First-principles data

Task: estimate the RPA@r2SCAN result for WTiSi3C5 in P3m1.
Answer: formation energy 0.1 eV/atom

Task: estimate the r²SCAN result for orthorhombic Ag1 Cu1 Sb2 Se4 in Pmn2$_{1}$.
Answer: formation energy -0.2 eV/atom

Q: What does TM give for tetragonal Fe1 Hf2 Si1 in I-4m2 (remark: doubtful: it includes the strain energy of another functional's geometry)?
A: The formation energy is -0.6 eV/atom.

Q: What does OFR2 give for BaPtSi in P213 (remark: doubtful: it includes the strain energy of another functional's geometry)?
A: The formation energy is -1.0 eV/atom.

Q: What does GGA-PBEsol give for cubic Au2 Pb1 Sn3 in Pn-3m?
A: The formation energy is -0.1 eV/atom.

Task: estimate the GGA-PBEsol result for Zr2Ti4FeAs2 in Amm2.
Answer: formation energy -0.6 eV/atom

Task: estimate the AM05 result for cubic Ba1 Hf1 O6 Pb2 in F-43m.
Answer: formation energy -2.0 eV/atom

Task: estimate the SevenNet-l3i5 (machine-learned potential) result for tetragonal Co8 Nb1 in I4/mmm.
Answer: formation energy 0.0 eV/atom

Task: estimate the GGA-PBEsol result for rhombohedral Al1 As4 Ga4 N1 in R3m.
Answer: formation energy -0.2 eV/atom

Q: What does GGA-PBEsol give for hexagonal As1 Mn1 Ti1 in P-62m?
A: The formation energy is -0.7 eV/atom.

Task: estimate the HSE result for orthorhombic Co5 Fe2 in Immm (remark: doubtful: it includes the strain energy of another functional's geometry).
Answer: formation energy -0.1 eV/atom

Q: What does RPA@r2SCAN give for cubic perovskite TlNiF3 in Pm-3m (remark: not the ground state)?
A: The formation energy is -2.0 eV/atom.

Task: estimate the r2SCAN+rVV10 result for cubic F6 Li1 N1 Rb2 in Fm-3m.
Answer: formation energy -1.8 eV/atom

Measurements on TiCo2Ge (Fm-3m) find a formation enthalpy of -237 kJ/mol (give or take 0.039, at 298 K, by direct synthesis calorimetry).
Q: What does r²SCAN give for TiCo2Ge in P42/mmc?
A: The formation energy is -0.3 eV/atom.

Task: estimate the GGA-PBEsol result for monoclinic Br4 I2 K2 Ti1 in C2/m.
Answer: formation energy -1.5 eV/atom

Task: estimate the GGA-PBEsol result for trigonal Co2 Ni1 Si3 Zr3 in P3m1.
Answer: formation energy -0.5 eV/atom

Task: estimate the r²SCAN result for monoclinic ordered K$_{1.75}$Li$_{1.25}$SbO$_{4}$ in P2.
Answer: formation energy -1.8 eV/atom

Task: estimate the GGA-PBEsol result for Ti5W3CN3 in Imm2.
Answer: formation energy -0.9 eV/atom

Q: What does DFT-LDA give for tetragonal In1 La2 Ni4 Si3 in P-4m2 (remark: doubtful: it includes the strain energy of another functional's geometry)?
A: The formation energy is -0.7 eV/atom.

Q: What does GGA-PBEsol give for ZrTeSe in P1 (P1 order with 67% unlike pairs)?
A: The formation energy is -1.1 eV/atom.

Q: What does HSE give for tetragonal Ce1 Cu2 Sn2 in I4/mmm (remark: doubtful: the cells may be in different spin or electronic states, so their differences needn't come from the stated change)?
A: The formation energy is -0.7 eV/atom.

Task: estimate the DFT-LDA result for rhombohedral Ag1 F6 Na2 Tl1 in R3 (remark: doubtful: it includes the strain energy of another functional's geometry).
Answer: formation energy -2.2 eV/atom

Q: What does optB88-vdW give for VSnSe2Te2 in P2/m (remark: not the ground state; doubtful: it includes the strain energy of another functional's geometry)?
A: The formation energy is -0.3 eV/atom.

Task: estimate the r²SCAN result for tetragonal Ag1 Sc5 Se8 in I-4.
Answer: formation energy -1.7 eV/atom